DFT results

HSE06@PBE predicts that the chalcopyrite AlAgTe₂ (110) surface (8.8 Å thick layer) has an E_vac − E_CBM of 3.7 eV. r²SCAN gives YSc3InN5 in R3m a unit-cell edge length a of 3.279 Å and a c lattice constant of 39.74 Å. HSE06@PBE gives the point defect N_{O} (4-fold site) in fergusonite NbYO₄ in C2/c, no. 15 (12.5% N substitution) a calculated largest eigenvalue gap in the neighborhood of the Fermi level of 2.572 eV, a calculated energy gap between occupied and unoccupied states of 1.691 eV, a total spin magnetic moment of the cell of 1 μB and a maximum local spin moment of 0.252 μB. Experiment gives NbYO4 (C2/c) an optical gap of 4.4 eV (at an unstated temperature, from Tauc plots of transmittance, on a single crystal). WC predicts that the SrSi₂ (001) surface in P4₃32, no. 212 (9.7 Å thick layer) has a specific surface energy of 1.0 J/m^2. PET-MAD-S 1.6 (machine-learned potential) gives Ga₆PNAs₃Sb in Cm, no. 8 a Hill-averaged shear modulus G_H of 41.84 GPa, a Hill-averaged Young's modulus of 105.0 GPa, a highest Γ-point phonon frequency of the simulation cell of 505.9 cm-1 and an energy of mixing ΔE_mix (reference states: Ga₆P₂As₃Sb and Ga₆N₂As₃Sb, both in space group Cm) of -4.648 meV/atom. GGA-PBE predicts that a (0001) thin film of Ga₂O₃ (approx. thickness 9 Å, Y instead of the outermost Ga) (remark: doubtful) has a calculated smallest direct gap of 1.663 eV. r²SCAN predicts that Ca3Ag3SbPAs in P-6 (remark: doubtful: it includes the strain energy of another functional's geometry) has an enthalpy of formation of -0.8 eV/atom. GGA-PBEsol gives Ag₂Au in P-3m1, no. 164 (remark: doubtful) a DOS within ~0.4 eV of E_F of 0.270 states/eV per atom. GGA-PBEsol predicts that As substituting for Si (site 2 of 3) in Ir2Pt2GeSi3 in Pm (16.7% As) has a DOS within ~0.4 eV of E_F of 0.204 states/eV per atom. GGA-PBE gives the neutral point defect V_{F} in Ba₂F₂BrCl in P4mm, no. 99 (24 atoms per supercell) (remark: doubtful: a missing or small moment may come from starting with too little spin, or none) a total spin magnetic moment of the cell of 0.000 μB and a maximum local spin moment of 0.000 μB. GGA-PBE predicts that the point defect Ta_{Nb} in NbLuSe₄ in P-6m2, no. 187 (-1% biaxial strain in the (0001) plane, 1/4 doping) (remark: doubtful) has a DOS within ~0.4 eV of E_F of 0.740 states/eV per atom. GGA-PBEsol gives the point defect I_{Te} (site 1 of 3) in Zn₂SeTe in Pm, no. 6 (sublattice concentration 1/6) a unit-cell edge length a of 7.227 Å, a b-axis lattice constant of 4.198 Å, a c lattice constant of 10.13 Å, a mean distance between the dopant and its 4 nearest neighbours of 2.814 Å and a ΔV/V (per-atom volumes) of 2.196 %.